Calculated properties

Calculations on SnSi2O6 (C222) with rigid-ion Morse (force field) yield a volume of 16.8 Å³ per atom.
Calculations on MoWP₂Sb₂ (Cm) (+2.4% (001) biaxial strain) with DFT-PBEsol yield a volume of 18.1 Å³ per atom.
Calculations on Cr₄TiHf (Pmma) (uniaxially strained by -3% along [100]) with DFT (r2SCAN) yield a volume of 13.8 Å³ per atom.
Calculations on bcc Hf with PBEsol+SOC yield a volume of 21.1 Å³ per atom. Experimentally, Hf (P63/mmc) has a volume of 22.38 Å³/atom (diffraction).